Calculations on Ti2Ge (space group P4/nmm) with vdW-DF2 yield a volume per atom of 17.4 Å³/atom. Calculations on α-Zn2V2O7 ([001] axis strained by -1.5%, remaining dimensions unchanged) with SevenNet-0+D3(BJ) (machine-learned potential) yield a strain energy of 1.259 meV per atom and a uniaxial stress (+ tensile, − compressive) of -1.996 GPa. Calculations on CdZnHg2SeTe3 (space group Cm) with HISS yield an electron band mass of 0.07 m₀. Calculations on CrPt5 (space group P4/mmm) with r2SCAN+rVV10 yield an electronic density of states near the Fermi level (within about 0.4 eV) of 1.124 states/eV per atom, a spin polarisation near the Fermi level of 29.63 % and a largest local spin magnetic moment μ_spin of 2.943 μ_B. With DFT (r2SCAN), we obtain for Sr3ZnCuO5 (space group Imm2) (remark: doubtful: the cell and its end members may not have kept one structure) an enthalpy of mixing ΔH_mix from the Immm end members Sr3Cu2O5 and Sr3Zn2O5 of -9.328 meV per atom. Measurements on Mg2GeO4 (orthorhombic, Pnma) at ambient pressure find a density of 4.02 g/cm³. Calculations on Mg2GeO4 (space group Imma) (at 12 gigapascals) with DFT (r2SCAN) yield a lattice parameter a of 5.704 Å, a lattice constant b of 11.54 Å, a c of 8.167 Å, a density ρ of 4.578 g/cm³, an average nearest-neighbor distance ⟨d_NN⟩ of 1.833 Å and a shortest O–X distance (X in the first shell) of 1.734 Å. As measured, unstrained NiSi2 (Fm-3m) has a plasma energy of 4.6 eV. With r2SCAN+rVV10, we obtain for CaF2-type NiSi2 (-2.25% (110) biaxial strain, out-of-plane dimension fixed) an electronic density of states near the Fermi level (within about 0.2 eV) of 0.262 states/eV per atom, a ⟨v_F⟩ of 6.303 10⁵ m/s, a polarization-averaged intraband plasma energy of 5.325 eV, a direction-averaged ρλ of 13.99 10⁻¹⁶ Ω m², a strain energy of 17.28 meV per atom and a ⟨σ_∥⟩ (tension positive) of -9.958 GPa. Calculations on LiLuSTe (space group P3m1) with HISS (remark: doubtful) yield an electron band mass of 0.62 m₀. With vdW-DF2, we obtain for B4NP2As (space group Pmm2) an electron band mass of 0.39 m₀. With DD-RSH-CAM, we obtain for Cs3RbN6Br2 (space group P4) a computed energy gap of 7.15 eV. Calculations on RuPSe (space group P21/c) (at 6 GPa) with DFT (r2SCAN) yield a lowest q = 0 optical phonon frequency ν_opt (minus sign if imaginary) of 140.1 cm⁻¹. Calculations on TiTaMoRu (space group P4mm) with DFT (LDA) yield an electronic density of states near the Fermi level (within about 0.2 eV) of 0.732 states/eV per atom and a ⟨v_F⟩ of 4.074 10⁵ m/s.